Simulation summary

Crystal, Space group, System, Method, Result, observed
Al3NP2, P3m1, -, r²SCAN, elastic constant C33 252.5 GPa; elastic constant C44 49.81 GPa; Poisson's ratio (Hill average) 0.281; Vickers hardness (empirical estimate) 8.343 GPa; longitudinal speed of sound in a polycrystal 8.393 km/s; transverse speed of sound in a polycrystal 4.630 km/s, -
NaNbN2, R-3m, -, r²SCAN, lattice constant a 3.125 Å; lattice constant c 16.85 Å; density 5.031 g/cm³; mean distance to the nearest neighbour 2.204 Å; shortest distance from Na to its first shell of neighbours 2.490 Å; longest distance from Na to its first shell of neighbours 2.490 Å, "a = 3.144, c = 16.942 Å (single crystal, single-crystal diffraction)"
ordered In0.5Al0.5N, P3m1, -, r²SCAN, formation energy -0.74 eV per atom, -
ordered Mg0.375Zn0.625O, Cm, -, PET-OMat-S+D3(BJ) (machine-learned potential), volume 12.0 Å³ per atom, -
MoSnS4, -, sheet, PBE, work function 5.74 eV, -
ordered Ga0.5Al0.5Sb, Pm, uniaxial [010] strain of +0.8%, PBEsol, volume 29.1 Å³ per atom, -
AgPt2BiO4, I4/mmm, -, PBE, volume 14.6 Å³ per atom, -
yttrium orthotantalate (YTaO4), Cmmm, -, GW (G0W0@LDA), calculated smallest direct gap 4.408 eV, "YTaO4 (C2/c): optical gap = 5.0 eV (single crystal, absorption edge from Tauc plots of polarized transmittance)"
Zr2Rh4AlBi, R-3m, -, r²SCAN, formation energy -0.80 eV per atom, -
La2FeScO6, P4/mmm, at a pressure of 10 GPa, PBE, magnetic moment 0.24 μB per atom, -
14H-carborundum, P3m1, "biaxial ε_∥ = -1.5%, (10-10) plane", PBEsol, lattice constant c 34.78 Å; density 3.284 g/cm³; mean distance to the nearest neighbour 1.870 Å; shortest distance from Si to its first shell of neighbours 1.869 Å; longest distance from Si to its first shell of neighbours 1.885 Å; strain normal to the (10-10) plane 0.570 %, "unstrained SiC (P3m1): a = 3.08, c = 35.277 Å (diffraction); unstrained SiC (moissanite, P63mc): density = 3.22 g/cm³ (synthetic)"
Cu5NiSn2, Amm2, "under biaxial strain of -3% in the (010) plane, other dimensions fixed", PET-OMat-S (machine-learned potential), "energy relative to the unstrained cell 23.09 meV/atom; mean in-plane stress, positive in tension -9.595 GPa", -